DFT results

PtS₂ (P6₃mc) by DD-PBE0 => theoretical band gap 1.31 eV; vs experimental value: PtS2 (P-3m1): band gap 0.7 eV (powder, quoted from Hulliger)
Zn₇P (Fm3̄m) by HSE12 => theoretical band gap 0.00 eV
Ca4N2HI (R-3m) by PBE0+SOC => theoretical band gap 3.39 eV
chalcopyrite AlCuTe₂, (001) plane strained biaxially by -2.4%, remaining dimensions unchanged by M11 => theoretical band gap 6.51 eV; vs experimental value: unstrained AlCuTe2 (I-42d): band gap 2.06 eV